tetragonal Mn3Pd2 in P4/mmm | DFT (LDA) (remark: not the ground state; doubtful) | density of states within about 0.2 eV of the Fermi level: 0.893 states/eV per atom | spin polarisation near the Fermi level: -6.56 % | largest spin moment on one atom: 3.652 μB
rhombohedral PtCoO2 in R-3m, at 10 GPa | DFT-PBEsol | density of states within about 0.2 eV of the Fermi level: 0.156 states/eV per atom | mean Fermi velocity: 6.639 10⁵ m/s
tetragonal Ba2IrO4 in I4/mmm, -1% uniaxial strain along [110] | DFT-r2SCAN | density of states within about 0.2 eV of the Fermi level: 0.498 states/eV per atom | energy relative to the unstrained cell: 0.852 meV/atom | uniaxial stress, positive in tension: -1.793 GPa
tetragonal ScPd5As in P4/mmm | DFT (LDA) | density of states within about 0.2 eV of the Fermi level: 0.246 states/eV per atom
Mg2LuAg in F-43m | DFT-HSE06 | density of states within about 0.2 eV of the Fermi level: 0.511 states/eV per atom | mean Fermi velocity: 6.163 10⁵ m/s | shear modulus (Hill average): 24.82 GPa | Young's modulus (Hill average): 64.33 GPa | elastic constant C11: 67.72 GPa | elastic constant C12: 44.92 GPa
orthorhombic HfTiN2 in Pmmn | AM05 | density of states within about 0.2 eV of the Fermi level: 0.362 states/eV per atom
orthorhombic Si4CGe3 in Amm2, at 12 GPa | GFN1-xTB (tight binding) | density of states within about 0.2 eV of the Fermi level: 0.170 states/eV per atom
orthorhombic V5Pt in Cmmm | BEEF-vdW | density of states within about 0.2 eV of the Fermi level: 0.886 states/eV per atom
tetragonal Pt2CoAl3 in P4/mmm, -1.5% uniaxial strain along [110] | HISS | density of states within about 0.2 eV of the Fermi level: 0.188 states/eV per atom
rhombohedral AgAl4Si in R-3m | DFT-HSE06 (remark: doubtful: the k-mesh, or the interpolation on it, may be too coarse) | density of states within about 0.2 eV of the Fermi level: 0.276 states/eV per atom
cubic TiPdNiIn in F-43m | DFT-HSE06 | density of states within about 0.2 eV of the Fermi level: 0.632 states/eV per atom | mean Fermi velocity: 4.050 10⁵ m/s | shear modulus (Hill average): 37.56 GPa | Young's modulus (Hill average): 104.5 GPa | elastic constant C11: 184.2 GPa | elastic constant C12: 146.1 GPa
monoclinic MoTa2W3 in P2/m | DFT-HSE06 | density of states within about 0.2 eV of the Fermi level: 0.415 states/eV per atom
tetragonal LaCu2Zn2 in I4/mmm, +3% biaxial strain in the (110) plane | BEEF-vdW | density of states within about 0.2 eV of the Fermi level: 0.649 states/eV per atom | energy relative to the unstrained cell: 5.697 meV/atom | mean in-plane stress, positive in tension: 1.764 GPa
monoclinic AgHgBi2As2 in Pm | AM05 | density of states within about 0.2 eV of the Fermi level: 0.363 states/eV per atom
hexagonal CaNbB4 in P6/mmm | DFT-PBEsol | density of states within about 0.2 eV of the Fermi level: 0.320 states/eV per atom | shear modulus (Hill average): 190.3 GPa | Young's modulus (Hill average): 430.7 GPa | elastic constant C11: 511.2 GPa | elastic constant C12: 52.41 GPa | elastic constant C13: 69.51 GPa
rhombohedral Ba2NiHg in R3m | vdW-DF3-opt2 | density of states within about 0.2 eV of the Fermi level: 0.872 states/eV per atom | mean Fermi velocity: 3.021 10⁵ m/s
tetragonal HfRuN in P4/nmm | DFT-r2SCAN | density of states within about 0.2 eV of the Fermi level: 0.581 states/eV per atom | Drude plasma energy (mean over directions): 4.276 eV | Drude plasma energy (in the basal plane): 5.074 eV | Drude plasma energy (along c): 1.835 eV | resistivity times mean free path, ρλ (mean over directions): 11.78 10⁻¹⁶ Ω m² | resistivity times mean free path, ρλ (in the basal plane): 8.325 10⁻¹⁶ Ω m²
rhombohedral TaMoSi3C5 in R3m | DFT-PBEsol | density of states within about 0.2 eV of the Fermi level: 0.380 states/eV per atom
monoclinic Cu5Ge in C2/m | BLYP | density of states within about 0.2 eV of the Fermi level: 0.321 states/eV per atom
TiW in P21/m | DFT-r2SCAN | density of states within about 0.2 eV of the Fermi level: 1.086 states/eV per atom | mean Fermi velocity: 3.371 10⁵ m/s | Drude plasma energy (mean over directions): 5.297 eV | resistivity times mean free path, ρλ (mean over directions): 7.790 10⁻¹⁶ Ω m²
hexagonal vanadium diarsenide (VAs2) in P6_422 | v2-sregTM | density of states within about 0.2 eV of the Fermi level: 0.681 states/eV per atom
rhombohedral PdAu2Zn2 in R-3m, -1.5% biaxial strain in the (0001) plane | DFT-PBEsol | density of states within about 0.2 eV of the Fermi level: 0.209 states/eV per atom | energy relative to the unstrained cell: 5.606 meV/atom | mean in-plane stress, positive in tension: -4.010 GPa
NiAs-type scandium monotelluride, +2% biaxial strain in the (11-20) plane, other dimensions held | DFT-r2SCAN | density of states within about 0.2 eV of the Fermi level: 0.822 states/eV per atom | mean Fermi velocity: 2.880 10⁵ m/s | energy relative to the unstrained cell: 10.16 meV/atom | mean in-plane stress, positive in tension: 3.016 GPa
fct CoPt, +2.4% uniaxial strain along [110], other dimensions held | r2SCAN+SOC | density of states within about 0.2 eV of the Fermi level: 0.839 states/eV per atom | largest spin moment on one atom: 2.176 μB | largest orbital moment on one atom, in size: 0.071 μB; vs lab value: CoPt (P4/mmm): ordered moment 1.7 μB (for Co, on a powder)